Computed values

beta-cristobalite SiO2 in I-42d (-1.2% biaxial strain in the (100) plane) was studied in LDA, where its volume equals 12.7 Å³/atom. As measured, unstrained SiO2 (P3121) has a volume of 12.58 Å³/atom (diffraction).

Cs2AlGaC4O12 in P-1, #2 (-2% uniaxial strain along [100]) was studied in r²SCAN, where its volume equals 13.3 Å³/atom.

Within SevenNet-0 (machine-learned potential), EuMg2AgSi in I4mm, #107 is found to have a volume of 23.0 Å³/atom.

Pd7Pb in Fm-3m, #225 was studied in GGA-PBEsol, where its volume equals 15.5 Å³/atom.

Nb4W2CoNi in R-3m was studied in MACE-MPA-0 (machine-learned potential), where its volume equals 15.9 Å³/atom.

Within PET-OMat-S+D3(BJ) (machine-learned potential), MgCdZn2Se2S2 in Cm, #8 is found to have a volume of 23.2 Å³/atom.

CV2 in Pbcn (-2% uniaxial strain along [100]) was studied in r²SCAN, where its volume equals 10.7 Å³/atom. In experiments on unstrained CV2 (Pbcn), the volume is 10.99 Å³/atom (diffraction).

Within MACE-MPA-0 (machine-learned potential), Al2GeS in I-42d, #122 is found to have a volume of 22.3 Å³/atom.

NaCl-type mercury telluride (at 4 GPa) was studied in WC, where its volume equals 25.7 Å³/atom. Experimentally, HgTe (F-43m) at ambient pressure has a volume of 34.01 Å³/atom (diffraction).

monoclinic silver antimony sulfide in C2/c, #15 (-2.4% biaxial strain in the (100) plane) was studied in GGA-PBEsol, where its volume equals 21.7 Å³/atom. Measurements on unstrained AgSbS2 (C2/c) find a volume of 23.17 Å³/atom (diffraction).

SrBi2O4 in C2/m, #12 (-2% biaxial strain in the (100) plane) was studied in rev-vdW-DF2, where its volume equals 17.7 Å³/atom.

TaCo4Si5 in P4/mmm was studied in r²SCAN, where its volume equals 11.3 Å³/atom.

Within GGA-PBEsol, Pt6GeSi2 in Cmcm, #63 is found to have a volume of 15.7 Å³/atom.

Within LDA, Tl2RbAsF6 in Fm-3m, #225 is found to have a volume of 18.4 Å³/atom.

Within GGA-PBEsol, FeIr2Rh in I-4m2, #119 is found to have a volume of 13.3 Å³/atom.

Ta2MnCuPt12 in I4/mmm, #139 (-0.5% biaxial strain in the (001) plane) was studied in GGA-PBEsol, where its volume equals 14.8 Å³/atom.

TaS2 in R-3m was studied in LDA, where its volume equals 18.1 Å³/atom. When TaS2 (Fmm2) is measured, the volume is 35.06 Å³/atom (diffraction).

Ir4CuNi3 in P-1, #2 was studied in r²SCAN, where its volume equals 12.7 Å³/atom.

SrCaMg4Al4N8 in P1, #1 was studied in HSE, where its volume equals 12.1 Å³/atom.

Ti3Ni4 in I4/mmm, #139 was studied in r²SCAN, where its volume equals 12.9 Å³/atom. In the lab, Ti3Ni4 (R-3) shows a volume of 13.23 Å³/atom (diffraction).

Within PET-OMAD-S (machine-learned potential), Ag3TeSe4 in C2/m, #12 (C2/m order with 42% unlike pairs) is found to have a volume of 21.5 Å³/atom.

Hf3Pt in Cmcm, #63 was studied in PET-OMat-S (machine-learned potential), where its volume equals 20.7 Å³/atom.

InGa7Se7S in P3m1 (at 1.5 GPa) was studied in PET-OMat-S+D3(BJ) (machine-learned potential), where its volume equals 23.7 Å³/atom.

Ag7Ga in Fmmm, #69 was studied in r²SCAN, where its volume equals 17.1 Å³/atom.